Simulation summary

Sr$_{2}$IrH$_{5}$ (space group I4mm, no. 107) / MACE-MPA-0 (machine-learned potential) / V/N 14.1 Å^3/atom
AlB2-type magnesium diboride / DFT (LDA) / V/N 9.4 Å^3/atom; vs experimental value: volume = 9.68 Å³/atom (diffraction)
Hf$_{2}$CrIr (space group P4/mmm, no. 123) / DFT-r2SCAN / V/N 17.0 Å^3/atom
ZrMo$_{3}$S$_{8}$ (space group Imm2, no. 44), +2% equibiaxial strain in (010) / r2SCAN+D3(BJ) / V/N 19.4 Å^3/atom
C$_{4}$H$_{12}$Cl$_{2}$PtS$_{2}$ (space group P2$_{1}$/c, no. 14), under 1 GPa / HSE06+D3 / V/N 10.8 Å^3/atom
KCrO2 (space group C2/m) / DFT-PBEsol / V/N 11.7 Å^3/atom; vs experimental value: KCrO2 (R-3m): volume = 11.97 Å³/atom (diffraction)
rhombohedral Y2CoWO6 (space group R-3), spins alternating (0001) planes / DFT-PBEsol / V/N 11.4 Å^3/atom
CoPt$_{3}$Ni$_{2}$Si$_{3}$ (space group Imm2, no. 44), +1% strain applied along the [001] axis / PET-OMat-S (machine-learned potential) / V/N 13.7 Å^3/atom
CO2 (space group Pbcn), at 2 GPa / rVV10 / V/N 12.4 Å^3/atom; vs experimental value: CO2 (Pa-3) at ambient pressure: volume = 14.82 Å³/atom (150 K, diffraction)
Ca8Co (space group Fm-3m) / GAM / V/N 37.7 Å^3/atom
SiC$_{2}$N$_{4}$ (space group Pn$\bar{3}$m, no. 224), +3% equibiaxial strain in (001) / PBEsol+D3(BJ) / V/N 20.8 Å^3/atom
La$_{4}$Au$_{3}$Ge (space group Pmm2, no. 25) / mBEEF / V/N 27.2 Å^3/atom